formula; space group; case; functional; remark; result; experimental value
bismoclite (BiOCl); -; -; B3LYP; it relaxed far from the starting structure; highest phonon at Γ with LO-TO splitting 537 cm⁻¹; -
C16 CuAl₂; -; -; revTPSS; -; formation energy -0.16 eV per atom; formation enthalpy = -40.2 kJ/mol (θ)
rutile-type CoF₂; -; -; r2SCAN; -; formation energy -2.25 eV per atom; formation enthalpy = -157 kcal/mol (298 K)
perite (PbBiO₂Cl); -; -; r2SCAN, corrected for spin-orbit coupling; -; formation energy -1.29 eV per atom; -
Sr-åkermanite (Sr₂MgSi₂O₇); -; -; vdW-DF3-opt2; -; formation energy -3.17 eV per atom; formation enthalpy = -921.74 kcal/mol (298 K)
UO2; Fm-3m; on the r2SCAN+U structure; r2SCAN+U with independent particles and HSE06's gap, where absorption reaches 1 per μm; -; theoretical optical gap 2.47 eV; band gap = 2.1 eV
β-MnS; F-43m; -; HSEsol; -; formation energy -1.21 eV per atom; formation enthalpy = -47.6 kcal/mol (β, sphalerite, 298 K)
Zr₅Sn₃; P6₃/mcm; -; PBEsol; -; volume 22.1 Å³ per atom; -
ZnIn₂Te₄; I4̄; geometry: r2SCAN-rVV10; G0W0@r2SCAN; -; theoretical least direct gap 1.96 eV; smallest direct gap = 1.87 eV (reflectivity)
KYbSiS4; P21; -; vdW-DF-cx; -; magnetic moment 0.13 μB per atom; -
TbMnO₃; Pnma; -; optB88-vdW; 4f moments left out; spin moment of Mn 3.02 μB; ordered moment = 3.9 μB (single crystal, for Mn, 15 K, neutron diffraction)
monoclinic GeP; C2/m; on the r2SCAN+rVV10 structure; r2SCAN0; -; theoretical least direct gap 2.07 eV; band gap = 0.9 eV